Task: estimate the r²SCAN, against HSE06's band edges result for a vanadium dopant on a Ti site in cubic SrTiO₃.
Answer: donor transition level below the conduction band minimum 1.03 eV, acceptor level above the VBM 2.70 eV and min(E_T − E_V, E_C − E_T) for the deepest defect level 1.03 eV

Q: What does RPBE give for the (111) surface of ZnGa₃ in Pm-3m, #221 (remark: relaxed again to a volume 11% larger than its try's)?
A: The E_ads(N) from RPBE is 1.10 eV.

Task: estimate the HSE06+D3 result for Tl₃TaSe₂S₂ in Fmm2, #42.
Answer: magnetic moment 0.00 Bohr magnetons per atom

Task: estimate the DFT-r2SCAN result for the (01-12) surface of Lu2FeAl3 in R-3m.
Answer: WF 3.65 eV

Task: estimate the DFT-r2SCAN result for Ac₃Cu in Pnma, #62.
Answer: formation energy from the elements -0.06 eV atom⁻¹

Q: What does r²SCAN+rVV10 give for Ba₂HfO₄ in I4/mmm, #139?
A: The magnetic moment is 0.00 Bohr magnetons per atom.

Task: estimate the the study of a defect in HSE06 (with r²SCAN's lattice and size correction) result for the point defect Cᵢ in GaAlAsP in R3m, #160.
Answer: donor level below the CBM (HSE06) 1.62 eV, HSE06 defect acceptor level above the VBM 1.61 eV and deepest defect energy level above the VBM or below the CBM, whichever is closer (DFT-HSE06) 0.48 eV

Q: What does r²SCAN+rVV10 give for Bi2Ga4S9 in P21/m?
A: The volumetric mass density is 5.20 g/cm3, the decomposition energy ΔE_d (compound minus competing phases) is 73 meV per atom and the cohesive energy E_c is 3.62 eV atom⁻¹.

Task: estimate the r²SCAN+rVV10 result for In2SeS2 in I41md.
Answer: atomic volume 30.2 Å^3/atom

Q: What does r²SCAN+rVV10 give for RuC₄O₄ in Ibam, #72?
A: The volumetric mass density is 2.61 g/cm3, the decomposition energy ΔE_d (compound minus competing phases) is 230 meV per atom and the cohesive energy E_c is 6.13 eV atom⁻¹.

Task: estimate the DFT-r2SCAN result for In₃GaO₆ in Ia-3, #206.
Answer: calculated energy gap 1.78 eV

Task: estimate the r²SCAN+rVV10 result for the (111) surface of Y₂SnSb in Cmcm, #63.
Answer: E_surf 0.85 J m-2

Task: estimate the DFT-r2SCAN result for the (111) surface of SrB₆ in Pm-3m, #221.
Answer: WF 4.28 eV
When SrB6 (Pm-3m) is measured, the work function is 2.845 eV (polycrystal, thermionic effective work function).

Task: estimate the DFT-r2SCAN result for Zr₄Co₂Cd₂In₃ in Pbam, #55.
Answer: bulk modulus B 97 GPa

Q: What does a search for surface states (r²SCAN) give for Lu₃SbO₇ in Cmcm, #63 (face: (0 1 0))?
A: The calculated surface band gap is 2.81 eV.

Task: estimate the DFT-r2SCAN result for the (101) surface of In2BiP in I-42d.
Answer: E_surf 0.56 J m-2

Q: What does r²SCAN+rVV10 give for NaTaO3 in Cmcm (remark: with most of the surface rearranged)?
A: The elongation of the Wulff shape is 1.071, the ECS flatness is 1.01, the percentage of total facet area from the dominant form in the equilibrium morphology is 38 %, the mean specific surface energy of the Wulff polyhedron is 1.53 J m-2, the formation energy of a 5 nm nanoparticle is -2.792 eV atom⁻¹ and the Wulff crystal sphericity is 0.95.

Task: estimate the B3LYP result for Y₈ZrV₇O₃₂ in I-4, #82.
Answer: calculated energy gap 0.00 eV

Task: estimate the DFT-r2SCAN result for the (100) surface of CaNbO3 in Pnma.
Answer: E_surf 1.43 J m-2

Q: What does r²SCAN+rVV10 give for CuHgTe₂ in I-42d, #122?
A: The atomic volume is 29.0 Å^3/atom.

Task: estimate the G₀W₀@r²SCAN (with r²SCAN's spin-orbit coupling added) result for GeSi₂S₆ in C2/c, #15.
Answer: calculated minimum direct band gap (G0W0+SOC) 3.34 eV and calculated direct QP gap minus fundamental QP gap (G_0W_0, SOC included) 0.00 eV

Q: What does the study of a defect (r²SCAN+rVV10, against HSE06's band edges) give for the point defect Clᵢ in Hg₃CdTe₄ in P-43m, #215?
A: The defect formation energy for a midgap Fermi level, minimized over the allowed atomic chemical potentials is 1.34 eV and the interstitial E_f at E_F = E_g/2 (elemental chemical potential) is -0.29 eV.

Task: estimate the DFT-r2SCAN result for the (112) surface of NaCuTe in P4/nmm, #129.
Answer: E_surf 0.27 J m-2

Q: What does DFT-r2SCAN give for the (110) surface of Zr₆Pd₇Al₁₆ in Fm-3m, #225?
A: The E_surf is 1.74 J m-2.

Task: estimate the DFT-r2SCAN result for Cu₂Ge₃O₈ in C2/m, #12.
Answer: volumetric mass density 5.87 g/cm3, decomposition energy ΔE_d (compound minus competing phases) 81 meV per atom and cohesive energy E_c 4.66 eV atom⁻¹

Q: What does DFT-HSE06 give for olivine-type Mg₂GeS₄?
A: The calculated energy gap is 3.47 eV.

Task: estimate the derived from a search for surface states (r²SCAN) result for SrMg₂Sb₂ in P-3m1, #164.
Answer: semilocal E_g(surface)/E_g(bulk) 100 %

Task: estimate the r²SCAN+rVV10 result for Hg₇Cd₈IrSe₈S₈ in P1, #1.
Answer: atomic volume 26.6 Å^3/atom

Task: estimate the DFT-r2SCAN result for MnPdAs in P-62m.
Answer: shear modulus 19 GPa and Young's modulus of elasticity 54 GPa

Task: estimate the G₀W₀@r²SCAN result for Ba₈Ti₃Nb₄O₂₄ in P3m1, #156.
Answer: calculated G0W0 band gap 3.83 eV

Task: estimate the DFT-HSE06 result for Sr₂LaTa₃O₁₁ in Immm, #71.
Answer: calculated smallest direct band-gap energy E_g,dir 4.67 eV

Q: What does DFT-r2SCAN give for Y9In3O2 in P-3m1?
A: The volumetric mass density is 5.81 g/cm3, the decomposition energy ΔE_d (compound minus competing phases) is 36 meV per atom, the cohesive energy E_c is 4.77 eV atom⁻¹ and the N(E_F) is 0.53 per eV per atom.